ZrGeO4 in No. 123 / MACE-MPA-0 (machine-learned potential) / cell volume per atom 10.6 Å³ per atom [experimental value: ZrGeO4 (I41/a): volume 10.41 Å³/atom (diffraction)]
Fe2PtCo in I4/mmm / EAM (force field) / cell volume per atom 11.9 Å³ per atom